C8H4N4S2 (P21/c): calculated and measured properties

Volume. Calculations give 11.55 Å³/atom with r2SCAN+rVV10. Measurements give 12.11 Å³/atom (163 K, diffraction).